DFT results

DFT (LDA) gives Al2BN4Sc (P3m1) an E_form of -1.38 eV atom⁻¹.
LAK predicts that Mn3SSe2 (C2/m) has a calculated band gap of 1.58 eV.
MACE-MPA-0+D3(BJ) (machine-learned potential) gives GaInSSe (P3m1) (+3.6% biaxial strain in the (0001) plane) a min. optical phonon freq. at Γ (imag. as negative) of 20.91 cm^-1.
r²SCAN+D3(BJ) gives InGaS3 (R-3) (-1.5% uniaxial strain along [0001]) a ΔE vs. the undeformed cell of 1.686 meV/atom and a uniaxial stress σ (positive in tension) of -1.797 GPa.
WC gives AsGa2InP2 (I-4m2) a directional harmonic mean hole mass ⟨1/mh*⟩⁻¹ of 0.089 m_0.
MACE-MPA-0 (machine-learned potential) gives Cd4ZnTe5 (Imm2) a V/N of 35.3 A^3/atom.
DFT-PBEsol gives SrTiO3 (P4mm) (+1.6% biaxial strain in the (001) plane) a calculated band gap of 1.78 eV. In the lab, unstrained SrTiO3 (Pm-3m) shows a band gap of 3.2 eV (bulk).
TPSS predicts that O5SbTa (I4mm) has a calculated lowest direct band-gap energy E_dir of 2.180 eV.
revPBE gives Ru3NiSi4 (Pm) (on the lattice of Pt3NiSi4) an average DOS within approximately ±0.2 eV of the Fermi level of 0.780 states/eV per atom.
BLYP predicts that N8Sn3Zr3 (R-3m) has a directional harmonic mean hole mass ⟨1/mh*⟩⁻¹ of 1.051 m_0.
rev-vdW-DF2 gives SnGeSe2 (Pmc21) (+2% uniaxial strain along [100]) a V/N of 25.4 A^3/atom.
WC predicts that nickel has an average DOS within approximately ±0.2 eV of the Fermi level of 1.617 states/eV per atom, a mean carrier speed at the Fermi energy of 2.961 10⁵ m/s, a spin polarization ratio near the Fermi energy of -79.43 % and a largest local magnetic moment (spin contribution) of 0.699 μ_B. Experimentally, it has an ordered moment of 0.6 μB (for Ni, reduced to saturation at 0 K).